[PBE] Rb8SSe3 (Pm-3m, #221): volume per atom = 43.4 Å³/atom
[PBE] Si2TiZr (Pmc21, #26), (010) slab, 5.2-Å-thick slab: γ_surf = 2.25 J m⁻²
[PBEsol] CoFe4 (R-3m, #166), (0001) slab, 12.3-Å-thick slab: density of electronic states g(E) within roughly 0.2 eV on either side of the Fermi level = 0.908 states/eV per atom, spin polarization around the Fermi energy = -38.69 %, largest atomic spin magnetic moment = 2.823 Bohr magnetons
[CHGNet 0.3.0 (machine-learned potential)] Ag3O4 (P21/c): volume per atom = 13.9 Å³/atom; vs measured: volume 12.84 Å³/atom (diffraction)